{"formula": "FeNiZnSn", "sg": "P4mm, No. 99", "xc": "rSCAN", "remark": "doubtful: it includes the strain energy of another functional's geometry", "formation energy from the elements [eV atom⁻¹]": 0.12}
{"formula": "TaNbN2", "sg": "P-6m2, No. 187", "case": "P = 3 GPa", "xc": "revPBE", "electronic DOS g(E_F) [states/eV per atom]": 0.181, "mean Fermi velocity ⟨v_F⟩ [10⁵ m/s]": 4.686}
{"formula": "Si2GeO6", "sg": "C222, No. 21", "case": "ε_biax = -2% in the (100) plane", "xc": "PBE+D3(BJ)", "remark": "doubtful", "directionally averaged hole effective mass (harmonic mean) [m_e]": 2.774}
{"formula": "ZrTaC2", "sg": "P4/mmm, No. 123", "xc": "MACE-MPA-0 (machine-learned potential)", "modulus of rigidity (Hill average) [GPa]": 218.6, "Hill-averaged Young's modulus [GPa]": 536.7, "stiffness matrix element C11 [GPa]": 613.1, "stiffness matrix element C12 [GPa]": 219.6, "stiffness matrix element C13 [GPa]": 160.4, "stiffness matrix element C33 [GPa]": 650.7}
{"formula": "Ba4HfZrNb2O12", "sg": "P4/mmm, No. 123", "xc": "SevenNet-0 (machine-learned potential)", "bulk modulus [GPa]": 153}
{"formula": "GeO2", "sg": "C2, No. 5", "xc": "DFT-PBE", "mean distance between the germanium site and the 4 closest atoms [Å]": 1.768}
{"formula": "La2YAl3O9", "sg": "Cmmm, No. 65", "case": "ε_biax = +2% in the (001) plane", "xc": "DFT-PBE", "electron effective mass [m_e]": 0.53}
{"formula": "Rb3Na2Br5", "sg": "I4/mmm", "case": "+4.5% biaxial strain in the (001) plane, other dimensions held", "xc": "r2SCAN+D3(BJ)", "directionally averaged hole effective mass (harmonic mean) [m_e]": 1.906, "strain energy per atom [meV atom⁻¹]": 16.60, "average in-plane stress (tensile positive) [GPa]": 1.456}
{"formula": "Co3Au2Ag3Sn4", "sg": "P2/m, No. 10", "xc": "DFT-PBE", "density of states N(E) averaged over approximately E_F ± 0.4 eV [states/eV per atom]": 0.659, "degree of spin polarisation around E_F [%]": -35.18, "maximum atom-resolved spin moment [Bohr magnetons]": 0.992}
{"formula": "HfTi3Si4", "sg": "Pmmm, No. 47", "case": "[001] axis strained uniaxially by -1.5%", "xc": "DFT-PBEsol", "a [Å]": 3.688, "cell parameter along the b axis [Å]": 4.291, "cell length c [Å]": 7.492, "volumetric mass density [g/cm³]": 6.085, "mean distance to the closest neighbouring atom [Å]": 2.609, "minimum first-shell coordination distance d_min of Si [Å]": 2.580}
{"formula": "wurtzite AlN", "sg": "P63mc", "xc": "DFT-PBEsol", "ε(0)": 8.6, "expt.": "static permittivity 9.14 (wurtzite)"}
{"formula": "stannite-type Cu2ZnSnS4", "case": "ε_biax = +0.8% in the (100) plane", "xc": "DFT-PBE", "strain energy per atom [meV atom⁻¹]": 0.617}
{"formula": "NbSnSe4", "case": "two-dimensional (2D) nanosheet, lattice parameters set to VSnSe4 values", "xc": "DFT-PBEsol", "calculated bandgap energy [eV]": 0.00}
{"formula": "rhombohedral perovskite LaAlO3", "case": "ε_biax = -0.8% in the (0001) plane", "xc": "DFT-PBE", "mean atomic volume [Å3/atom]": 11.0, "expt.": "unstrained LaAlO3 (R-3c): volume 10.85 Å³/atom (diffraction)"}
{"formula": "ScPtCdAl", "sg": "F-43m, No. 216", "xc": "DFT (LDA)", "density of states N(E) averaged over approximately E_F ± 0.2 eV [states/eV per atom]": 0.444, "mean Fermi velocity ⟨v_F⟩ [10⁵ m/s]": 4.847}
{"formula": "Ti2MnRu", "sg": "P4/mmm, No. 123", "xc": "DFT (r2SCAN)", "density of states N(E) averaged over approximately E_F ± 0.2 eV [states/eV per atom]": 0.498, "mean Fermi velocity ⟨v_F⟩ [10⁵ m/s]": 4.781, "degree of spin polarisation around E_F [%]": -51.35, "maximum atom-resolved spin moment [Bohr magnetons]": 1.508}